First-principles data

crystal & symmetry & case & functional & remark & result & measured \\
\hline
rhombohedral dibismuth triselenide & - & two-dimensional (2D) nanosheet, 3-layer slab & PBE0@PBE & - & calculated smallest direct gap 1.415 eV & Bi2Se3 (tetradymite-type layered, R-3m): optical gap 0.63 eV (few layers, film, 3 layers, optical absorption) \\
triclinic Zn$_2$CdSSe$_2$ & P1 & - & MACE-MPA-0 (machine-learned potential) & - & compression modulus 53 GPa & - \\
tetragonal perovskite PbVO$_3$ & - & neutral oxygen vacancy (1-fold site), cell size N$_{atoms}$ = 30 & r²SCAN & - & density of electronic states g(E) within roughly 0.4 eV on either side of the Fermi level 0.139 states/eV per atom; spin polarisation near the Fermi level 95.58 %; total spin moment per cell 8 μ_B; highest spin magnetic moment among all atomic sites 1.731 μ_B & - \\
orthorhombic Na$_2$In$_3$SnPb$_2$ & Pmmm & - & PET-OMat-S (machine-learned potential) & - & atomic volume 27.7 A^3/atom & - \\
trigonal WSTe & P-3m1 & two-dimensional (2D) nanosheet, 2-layer slab & HSE06@PBE & - & E$_{vac}$ − E$_{VBM}$ 3.75 eV & - \\
bcc elemental iron & Im-3m & (110) facet, 5.9 Å slab & PBE & - & density of electronic states g(E) within roughly 0.2 eV on either side of the Fermi level 1.122 states/eV per atom; spin polarisation near the Fermi level -21.32 %; highest spin magnetic moment among all atomic sites 2.580 μ_B & - \\
tetragonal Hf$_3$TiO$_8$ & I-42m & neutral hafnium vacancy (8-fold site), relative to the pure elements, supercell of 24 atoms & PBEsol & - & formation energy E$_f$ 17.10 eV & - \\
tetragonal Pb$_3$S$_2$Se & I4/mmm & (110) facet, 11.9 Å slab & PBEsol & - & surface energy σ 0.23 J m⁻² & - \\
Cu2O & Pn-3m & (111) surface, 5.0 Å film & PBEsol+D3 & - & E$_{vac}$ − E$_{VBM}$ 5.35 eV & ionisation energy 5.54 eV (cuprite, simple cubic, (111) face, 300 K, photoemission with 6 eV laser light) \\
orthorhombic TiRuIr$_2$O$_8$ & Pmmm & - & LDA & - & density of electronic states g(E) within roughly 0.4 eV on either side of the Fermi level 0.522 states/eV per atom & - \\
triclinic GaAl$_3$P$_4$ & P1 & neutral phosphorus vacancy (site 2 of 4), relative to the pure elements, supercell of 32 atoms & PET-OMat-S (machine-learned potential) & - & formation energy E$_f$ 3.67 eV & - \\
monoclinic KScHfSnO$_6$ & Pm & - & PW91 & doubtful & hole conductivity effective mass (directional harmonic mean) 3.628 m0 & - \\
bulk Janus 3R-MoSSe & - & two-dimensional (2D) nanosheet, 1-layer & PBE+D2 & doubtful & electron affinity χ 4.32 eV & - \\
monoclinic PtNi$_6$ & C2/m & - & LDA & - & atomic volume 10.8 A^3/atom & - \\
trigonal Hg$_2$SSe & P3m1 & (11-20) facet, 8.5 Å slab & HSE06 & - & E$_{vac}$ − E$_{VBM}$ 6.11 eV & - \\
rhombohedral TiSn$_2$S$_3$Se$_3$ & R3 & two-dimensional (2D) nanosheet, 3-layer slab & SevenNet-0+D3(BJ) (machine-learned potential) & - & cleavage energy E$_{cl}$ 0.39 J m⁻² & - \\
cubic aluminum monophosphide & - & (110) facet, 11.7 Å slab & HSE06@PBE & - & calculated E$_g$ 2.01 eV & bulk AlP (F-43m): band gap 2.45 eV (300 K, indirect) \\
Ti2SeS & Imm2 & (100) surface, 4.9 Å film & rVV10 & doubtful: it includes the strain energy of another functional's geometry & surface energy σ 1.34 J m⁻² & - \\
monoclinic dilithium sulfate & - & - & HSE06@PBE & - & calculated smallest direct gap 7.946 eV & - \\
trigonal Ga$_2$NP & P3m1 & (11-20) facet, 7.0 Å slab & PW91 & doubtful: it includes the strain energy of another functional's geometry & surface energy σ 0.34 J m⁻² & - \\
hexagonal InS (indium(II) sulfide) & P6$_3$/mmc & two-dimensional (2D) nanosheet, 4-layer slab & HSE06@PBE & - & calculated smallest direct gap 1.771 eV & bulk InS (β, orthorhombic): smallest direct gap 2.58 eV \\
rhombohedral NaLiGeTeO$_6$ & R3 & - & PBEsol & - & atomic volume 11.8 A^3/atom & - \\
trigonal Ti$_2$ZrS$_3$Se$_3$ & P3m1 & arsenic dopant on a selenium site (site 1 of 3), 16.7% As-doped & rev-vdW-DF2 & - & density of electronic states g(E) within roughly 0.4 eV on either side of the Fermi level 0.359 states/eV per atom & - \\
monoclinic Bi$_2$Sb$_2$TeS$_5$ & Cm & - & PET-OMAD-S (machine-learned potential) & doubtful: it includes the strain energy of another functional's geometry & mixing energy relative to BiSbTe$_3$ and BiSbS$_3$ in the R3m structure -7.363 meV/atom & - \\
Sc4COCl4 & - & neutral Cl vacancy (site 1 of 2) in a sheet, 20-atom cell & PBEsol & - & density of electronic states g(E) within roughly 0.4 eV on either side of the Fermi level 0.373 states/eV per atom & - \\
hexagonal InGaSe$_2$ & P6$_3$mc & two-dimensional (2D) nanosheet, 3-layer slab & PBE+D3(BJ) & doubtful & electron affinity χ 4.91 eV & - \\
antiperovskite Ca$_3$NBi & - & - & PBEsol & - & heat of formation -1.12 eV/atom & - \\
hexagonal TaMoSe$_4$ & P-6m2 & - & rev-vdW-DF2 & - & density of electronic states g(E) within roughly 0.4 eV on either side of the Fermi level 0.370 states/eV per atom & - \\
C54 titanium disilicide & - & neutral silicon vacancy, supercell of 36 atoms, under titanium-rich conditions & PBEsol & - & formation energy E$_f$ 1.83 eV & - \\
tetragonal AgInTe$_2$ (silver indium ditelluride) & P-4m2 & - & AM05 & - & atomic volume 33.4 A^3/atom & AgInTe2 (I-42d): volume 33.02 Å³/atom (diffraction) \\
cubic Ca$_3$NSb & Pm-3m & - & PBE & - & atomic volume 23.1 A^3/atom & volume 22.87 Å³/atom (diffraction) \\
3R-tungsten(IV) sulfide & - & two-dimensional (2D) nanosheet, 2-layer slab & PBE0@PBE & doubtful & electron affinity χ 3.23 eV & - \\